rhombohedral CrCl3 (R-3), Co substituting for Cr, 1 in 8 | rVV10 | net spin moment of the cell: 3 μB | largest spin moment on one atom: 2.581 μB
MgSn$_{5}$O$_{6}$ (Cm), freestanding sheet, 1-layer-thick film | PBE+D3(BJ) (remark: doubtful) | ionization energy: 5.31 eV
Al$_{2}$NP (R3m), point defect $\mathrm{V_{Al}}^{×}$ (3-fold site), 28-atom host supercell, chemical potentials taken from the elemental phases | SevenNet-0+D3(BJ) (machine-learned potential) | formation energy: 3.19 eV
RuCoAl (I4mm) | MACE-MPA-0 (machine-learned potential) | lowest optical phonon at the zone centre (negative if imaginary): 146.4 cm⁻¹
ScTaS$_{6}$ (Pm), point defect $\mathrm{V_{Sc}}^{×}$, periodic cell with 32 atoms | r2SCAN+D3(BJ) | net spin moment of the cell: 1.002 μB | largest spin moment on one atom: 0.100 μB
InGaSe$_{2}$ (R3m), freestanding sheet, thickness of 3 layers | DFT-LDA | calculated smallest direct gap: 0.833 eV
spinel MgRh2O4 (Fd-3m), neutral O vacancy, 28-atom cell, from the pure elements | MACE-MPA-0 (machine-learned potential) | formation energy: 3.75 eV
ZrCo$_{6}$Ge$_{6}$ (P6/mmm) | r2SCAN+rVV10 (remark: doubtful: it includes the strain energy of another functional's geometry) | formation energy: -0.22 eV/atom
WTiC2 (R-3m) | DFT-LDA | lattice constant a: 3.022 Å | lattice constant c: 14.89 Å | density: 10.82 g/cm³ | mean distance to the nearest neighbour: 2.139 Å | shortest distance between two atoms: 2.137 Å
chalcopyrite cadmium silicon diarsenide, point defect $\mathrm{Ag_{Cd}}$, on 1 of 8 sublattice sites | DFT-LDA (remark: doubtful: it includes the strain energy of another functional's geometry) | substitution energy: 1.02 eV
α-quartz SiO2 (P3221), (0001) surface, 9.1 Å film | PBE+D4 | electron affinity: 4.45 eV; vs experiment: SiO2 (amorphous): electron affinity 0.9 eV (298 K)
Ge2Si3 (C2/m) | GGA-PBEsol | volume: 21.2 Å³/atom
MgGaAlO$_{4}$ (Imma) | GGA-PBE | lattice constant a: 5.832 Å | lattice constant b: 5.913 Å | lattice constant c: 8.332 Å
Cd$_{3}$S$_{2}$Te (C2/m) | LAK | density of states within about 0.4 eV of the Fermi level: 0.077 states/eV per atom
TaSi$_{4}$C$_{5}$ (P3m1), point defect $\mathrm{In_{Si}}$ (site 4 of 4), on 1 of 28 sublattice sites | GGA-PBE | density of states within about 0.4 eV of the Fermi level: 0.198 states/eV per atom
alpha-titanium | r²SCAN | density of states within about 0.4 eV of the Fermi level: 1.156 states/eV per atom
CsCl-type caesium hydride (Pm$\bar{3}$m), (110) surface, film thickness 8.2 Å | GGA-PBEsol | electron affinity: 0.72 eV
HgSbAsO$_{6}$ (P312) | SevenNet-l3i5+D3(BJ) (machine-learned potential) | shear modulus (Hill average): 36.06 GPa | Young's modulus (Hill average): 97.94 GPa | highest zone-centre vibration of the computed cell: 677.8 cm⁻¹ | energy of mixing from HgAs2O6 and HgSb2O6 in the P-31m structure: 12.93 meV/atom | Poisson's ratio (Hill average): 0.358
SnSi5C4Ge2 (P1), neutral Ge vacancy (next to 4 Si), 24-atom cell | r²SCAN | density of states within about 0.4 eV of the Fermi level: 0.123 states/eV per atom
ytterbium monotelluride (Fm$\bar{3}$m) | GGA-PBEsol | volume: 29.2 Å³/atom; vs experiment: volume 32.31 Å³/atom (diffraction)
L12 Ni$_{3}$Fe, (111) surface, film thickness 4.1 Å | DFT-LDA (remark: doubtful) | spin polarisation near the Fermi level: -69.86 %
O3-sodium cobalt oxide (R$\bar{3}$m), (11$\bar{2}$0) surface, film thickness 5.8 Å | HSE | calculated smallest direct gap: 2.675 eV
bcc chromium metal, (111) surface, film thickness 11.4 Å | PET-MAD-S 1.6 (machine-learned potential) | surface energy: 3.87 J/m2; vs experiment: Cr (bcc, Im-3m): mean surface energy 2.32 J/m² (value for 0 K)
AlIn$_{3}$Ga$_{4}$As$_{8}$ (P3m1) | GGA-PBE | energy of mixing from InGaAs2 and AlGaAs2 in the P3m1 structure: 0.403 meV/atom